Simulation summary

Crystal & Space group & observed & Theory & Volume [Å³/atom] \\
\hline
NaBiO2 & C2/c & volume = 15.60 Å³/atom (diffraction) & r2SCANh & 15.5 \\
KZr$_{3}$Te$_{6}$ & R-3, No. 148 & - & r²SCAN & 37.7 \\
Sr$_{3}$FeO$_{5}$ & P4/mmm, No. 123 & - & r²SCAN & 14.1 \\
LiVO$_{2}$ & P6$_{3}$/mmc, No. 194 & - & r²SCAN & 8.1 \\
Rb2BeCo2Se4 & P42/nnm & - & r²SCAN & 25.2 \\
Co$_{4}$MnSe$_{4}$ & R3m, No. 160 & - & r²SCAN & 20.1 \\
ICl$_{3}$ & P-1, No. 2 & volume = 29.24 Å³/atom (123 K, diffraction) & r2SCAN+rVV10 & 29.2 \\
Na$_{2}$AgBr$_{3}$ & P-3m1, No. 164 & - & optB86b-vdW & 25.4 \\
HfWRe & Imma, No. 74 & - & r²SCAN & 17.6 \\
K3Cr4F12 & Im-3m & - & r²SCAN & 14.1 \\
KNiFeF$_{6}$ & P4$_{2}$/mmc, No. 131 & - & r²SCAN & 13.5 \\
KFeS2 & I-4m2 & KFeS2 (C2/c): volume = 24.80 Å³/atom (diffraction) & GGA-PBE & 22.6 \\
IrS$_{2}$ & Pnma, No. 62 & - & r²SCAN & 17.5 \\
NaNi2SbO6 & P312 & - & r2SCAN+U & 12.7 \\
RbBaFe$_{4}$P$_{4}$ & P4/mmm, No. 123 & - & r²SCAN & 20.0 \\
MgCdTe$_{2}$ & I-42d, No. 122 & - & r²SCAN & 34.5 \\